{"formula": "PtCu5Sn6", "sg": "#12", "xc": "MACE-MPA-0 (machine-learned potential)", "volume [Å³ per atom]": 19.7}
{"formula": "Pb6O", "sg": "P-31c", "xc": "DFT (PBE)", "volume [Å³ per atom]": 29.0}
{"formula": "ordered W0.5Mo0.5S3", "sg": "#38", "case": "+4.5% equibiaxial strain in (001)", "xc": "rVV10", "volume [Å³ per atom]": 22.7}
{"formula": "ordered Na0.5Li0.5FeF3", "sg": "#38", "case": "ferromagnetic (100) planes stacked antiferromagnetically", "xc": "vdW-DF-cx", "volume [Å³ per atom]": 10.9}
{"formula": "CdCuF4", "sg": "#123", "xc": "DFT-LDA", "remark": "not the ground state", "volume [Å³ per atom]": 11.1, "expt.": "CdCuF4 (I4/mcm): volume = 12.21 Å³/atom (293 K, diffraction)"}
{"formula": "RuNb4VN6", "sg": "#156", "xc": "PET-OMat-S (machine-learned potential)", "volume [Å³ per atom]": 10.6}
{"formula": "Ag3Cu2NiSn2", "sg": "Pmm2", "case": "-0.75% biaxial strain in the (001) plane", "xc": "DFT (PBEsol)", "volume [Å³ per atom]": 15.7}
{"formula": "Sc2In2GaN5", "sg": "R3m", "case": "+1% biaxial strain in the (0001) plane", "xc": "DFT (PBEsol)", "volume [Å³ per atom]": 11.5}
{"formula": "CaCu2O4", "sg": "I41/a", "case": "-1.5% biaxial strain in the (001) plane", "xc": "MACE-MPA-0 (machine-learned potential)", "volume [Å³ per atom]": 11.2}
{"formula": "β-trisilicon tetranitride", "sg": "#176", "case": "initial structure: P63", "xc": "DFT-LDA", "volume [Å³ per atom]": 10.4, "expt.": "volume = 10.39 Å³/atom (200 K, diffraction)"}
{"formula": "ordered Cd0.5Hg0.5S0.5Se0.5", "sg": "#156", "case": "+1.6% [0001] uniaxial strain", "xc": "DFT (PBEsol)", "volume [Å³ per atom]": 27.0}
{"formula": "Ga2AlP2As", "sg": "#156", "case": "-1.2% equibiaxial strain in (0001)", "xc": "GFN1-xTB (tight binding)", "volume [Å³ per atom]": 22.0}
{"formula": "titanium(III) nitride", "case": "+1% equibiaxial strain in (001)", "xc": "DFT (PBEsol)", "volume [Å³ per atom]": 9.5, "expt.": "unstrained TiN (Fm-3m): volume = 9.51 Å³/atom (diffraction)"}
{"formula": "ordered Ge0.25Si0.75", "sg": "#164", "xc": "GFN1-xTB (tight binding)", "volume [Å³ per atom]": 22.6}
{"formula": "VRu2IrO8", "sg": "#44", "case": "at 10 GPa", "xc": "MACE-MPA-0 (machine-learned potential)", "volume [Å³ per atom]": 10.5}
{"formula": "silicon(IV) oxide", "sg": "#141", "case": "+3% equibiaxial strain in (100)", "xc": "DFT (PBEsol)", "volume [Å³ per atom]": 9.0, "expt.": "unstrained SiO2 (P3121): volume = 12.62 Å³/atom (diffraction)"}